Calculated properties

Pb3C2Ge [P3m1] was studied in rev-vdW-DF2, where its density equals 8.570 g/cm³, its mean distance to the nearest neighbour equals 2.388 Å, its lattice constant a equals 3.953 Å and its mean distance from the Pb site to its first shell of neighbours equals 2.370 Å. RuNi₂Ge [Fm3̄m] was studied in GGA-PBE, where its volume equals 12.5 Å³/atom. Within PET-OMat-S (machine-learned potential), HfCr₂N₃ [I4/mmm] (remark: without LO-TO splitting) is found to have a highest zone-center phonon of 624 cm-1. MgPbO2 [P4mm] was studied in MACE-MPA-0 (machine-learned potential) (remark: doubtful: it includes the strain energy of another functional's geometry), where its formation energy equals -1.80 eV/atom. NaTmO₂ [I4₁/amd] ((001)-plane biaxial strain: -1.5%) was studied in GGA-PBE, where its strain normal to the (001) plane equals 1.800 %. Within GLLB-SC, ordered Ga₀.₇₅Al₀.₂₅As [P3m1] is found to have an electron effective mass of 0.10 m_e. Ti2MoAlC2 [P63mc] (at 2.5 GPa) was studied in RPBE, where its volume equals 12.5 Å³/atom. Within GFN1-xTB (tight binding), alpha-Ga2O3 [R-3c] (at 3 GPa) is found to have a volume of 10.2 Å³/atom. Measurements on Ga2O3 (C2/m) at ambient pressure find a volume of 10.44 Å³/atom (273 K, diffraction).